Simulation summary

When ZrCuCsSe3 (Cmcm, orthorhombic) is calculated with r2SCAN+rVV10, the static dielectric constant is 78.5.

When YLa3O6 (R-3, rhombohedral) is calculated with DFT-HSE06, the static dielectric constant is 15.5.

When Mo2CaO4 (I-4m2, tetragonal) is calculated with r2SCAN, with HSE06's ε∞, the static dielectric constant is 15.0.

When tetragonal lanthanum orthovanadate is calculated with DFT-r2SCAN, the static dielectric constant is 12.0.

When TiZr3O8 (I-42m, tetragonal) is calculated with DFT-HSE06, the static dielectric constant is 37.0.

When ZnBa2O3 (C2/c, monoclinic) is calculated with DFT-r2SCAN, the static dielectric constant is 18.7.

We ran DFT-r2SCAN on Zn4KSb3O12 (R3, rhombohedral) and found that its static dielectric constant is 9.7.

We ran r2SCAN+D4 on Hg2SiO4 (Fddd, orthorhombic) and found that its static dielectric constant is 9.7.

We ran DFT-r2SCAN on Ca3BN3 (P4/mmm, tetragonal) and found that its static dielectric constant is 15.7.

When rhombohedral Bi2Te3 (R-3m) is calculated with r2SCAN+D4, the static dielectric constant is 73.4. When it is measured, the static permittivity is 290 (single crystal, in the basal plane, 15 K, far-infrared reflectivity).

When CuSrF4 (I4/mcm, tetragonal) is calculated with DFT-HSE06, the static dielectric constant is 6.4.

When SnTi3O8 (P2, monoclinic) is calculated with DFT-r2SCAN, the static dielectric constant is 43.9.

When BiAgO2 (P2_1/m, monoclinic) is calculated with r2SCAN+D4, the static dielectric constant is 21.8.

When Zr7Sr2O16 (R-3, rhombohedral) is calculated with r2SCAN0, the static dielectric constant is 18.3.

We ran r2SCAN, with HSE06's ε∞ on GdLiO2 (Pnma, orthorhombic) and found that its static dielectric constant is 15.9.

We ran DFT-HSE06 on U2V2O11 (P21/c) and found that its static dielectric constant is 8.6.